With HSE06 hybrid DFT, we obtain for Ra$_{2}$ZnF$_{6}$ (Fm-3m, no. 225) a high-frequency dielectric constant of 2.43, a lowest zone-centre optical mode frequency of -58 cm-1 and a frequency of the highest optical mode at the Γ point (LO–TO splitting included) of 454 cm-1.
Calculations on LiLaSiS4 (I-4) with r²SCAN+rVV10 yield a volume of 21.6 Å³/atom.
With isotropic Eliashberg theory in r²SCAN, we obtain for LaDyAl$_{4}$ (F-43m, no. 216) a T$_{c}$ (isotropic Migdal–Eliashberg) of 11.6 K.
Calculations on CsGeI$_{3}$ (R3m, no. 160) with vdW-DF-cx, at 0 K, by one route yield a spontaneous polarization P$_{s}$ of 13.6 μC cm⁻².
With r²SCAN, from the Fermi surface, we obtain for NbW (Cmmm, no. 65) an average plasma frequency ω$_{p}$ of 6.66 eV.
With r²SCAN+rVV10, we obtain for SrHF (F-43m) a density of 3.69 g/cm^3, an energy relative to competing phases of 25 meV atom⁻¹ and a cohesion energy of 4.18 eV/atom.
Calculations on ZrZnGa$_{2}$ (P4/mmm, no. 123) with phonons alone in PBEsol, at 300 K yield a 300 K mean free path of conduction electrons of 15.1 nm.
With r2SCAN meta-GGA, we obtain for KPdSn (P4/nmm) a calculated E$_{g}$ of 0.00 eV.
Calculations on LiSn (Pm-3m, no. 221) (wavelength: 800, thickness: 10) with DFT (PBEsol) yield a smallest principal plasma frequency ħω_p of 9.27 eV, a principal plasma energy ratio ħω_p,mid/ħω_p,max of 1, a reflectance at 800 nm of 94 %, a Q$_{LSP}$ (−ε′/ε″) at 800 nm of 5.20, a CIELAB lightness of 97 and an a* of -4.
With r2SCAN meta-GGA, we obtain for BaPdGa$_{3}$ (Cmcm, no. 63) a r2SCAN resistivity of a square wire of width 8 nm at 300 K of 41.1 μΩ·cm.
With r2SCAN meta-GGA, we obtain for Ho$_{2}$BeO$_{3}$(CO$_{3}$) (R32, no. 155) a density of 6.10 g/cm^3 and an energy relative to competing phases of 84 meV atom⁻¹.
With r²SCAN+rVV10, we obtain for K2Cu2PTe (Pmmn) a volume of 25.1 Å³/atom.
Calculations on Th$_{2}$ScB$_{6}$C$_{3}$ (P6/mmm, no. 191) with r2SCAN meta-GGA yield a volume of 11.4 Å³/atom.
Calculations on K$_{3}$BP$_{2}$ (P2$_{1}$/c, no. 14) with r²SCAN+rVV10 yield a volume of 29.7 Å³/atom. Measurements on K3BP2 (C2/c) find a volume of 29.20 Å³/atom (diffraction).
With r2SCAN meta-GGA, we obtain for NaC4N3 (P-1) a formation energy from the elements of 0.12 eV/atom.
With r2SCAN meta-GGA, we obtain for M-type LuTaO$_{4}$ a formation energy from the elements of -3.52 eV/atom.
With r2SCAN meta-GGA, we obtain for Ba$_{8}$Ti$_{3}$SiS$_{16}$ (Pm, no. 6) a density of 3.74 g/cm^3, an energy relative to competing phases of 0 meV atom⁻¹ and a cohesion energy of 5.01 eV/atom.
With HSE06 hybrid DFT, we obtain for Rb$_{2}$ZrS$_{2}$F$_{2}$ (C2/m, no. 12) a calculated minimum direct band gap of 2.73 eV.
With r2SCAN meta-GGA, we obtain for Na$_{4}$LiMg$_{2}$AlF$_{12}$ (P-1, no. 2) (remark: without LO-TO splitting) a top zone-centre optical mode of 625 cm-1.
With DFT (PBEsol), we obtain for Rb$_{2}$K$_{7}$(BH$_{4}$)$_{2}$ (I-4m2, no. 119) a calculated E$_{g}$ of 0.00 eV.
Calculations on Rb9Tl7V8O28 (P3m1) with r2SCAN meta-GGA yield a density of 5.17 g/cm^3, an energy relative to competing phases of 2 meV atom⁻¹ and a cohesion energy of 4.88 eV/atom.
Calculations on ScCBr (C2/m, no. 12) with r²SCAN+rVV10 yield a formation energy from the elements of -1.19 eV/atom.
Calculations on Sc2ZrO5 (P-1) (start: r²SCAN) with G0W0 from r²SCAN yield a minimum over k of E$_{c}$(k) − E$_{v}$(k) in r2SCAN-based G0W0 of 6.09 eV and an offset of the smallest direct gap above the band gap in G0W0 starting from r2SCAN of 0.03 eV.
With the learned potential PET-MAD, at its own relaxed structure and not DFT's, we obtain for Li$_{6}$BaPd (Immm, no. 71) a volume V after geometry optimisation with a machine-learned force field of 25.67 Å³/atom, a ML-potential energy of formation for structures optimised with the same potential of -0.073 eV/atom and a MLIP energy above competing phases (MLIP-relaxed structures) of 89 meV atom⁻¹.
Calculations on B3 AgBr with r2SCAN meta-GGA yield a volume of 30.5 Å³/atom. As measured, AgBr (Fm-3m) has a volume of 24.04 Å³/atom (diffraction).
With r2SCAN meta-GGA, we obtain for BaCaSn (Pnma, no. 62) a high-frequency dielectric constant of 14.14, a lowest zone-centre optical mode frequency of 53 cm-1 and a frequency of the highest optical mode at the Γ point (LO–TO splitting included) of 178 cm-1.
With r²SCAN+rVV10, we obtain for YIrBi (F-43m) a density of 11.16 g/cm^3, a cohesion energy of 5.53 eV/atom and a N(E$_{F}$) of 0.846 per eV per atom.
With DFT (PBE), we obtain for LuBC (Cmcm, no. 63) a formation energy from the elements of -0.47 eV/atom.
With r2SCAN meta-GGA, we obtain for Bi$_{2}$(IO$_{3}$)$_{3}$(IO$_{4}$) (P2$_{1}$2$_{1}$2$_{1}$, no. 19) a d$_{h}$ of 0.0 pC/N, a maximum shear piezoelectric coefficient of 12.8 pC/N and a largest squared coupling factor of the thickness-shear mode of 0.9 %.
Calculations on Zr3In (Pm-3m) with DFT (PBE) yield a formation energy from the elements of -0.25 eV/atom.
With r2SCAN meta-GGA, we obtain for VB2 (I41/amd) a net spin moment of 0.00 μB/atom.
Calculations on NbSbS$_{2}$ (P6$_{3}$/mmc, no. 194) with r²SCAN+rVV10 yield a formation energy from the elements of -0.92 eV/atom.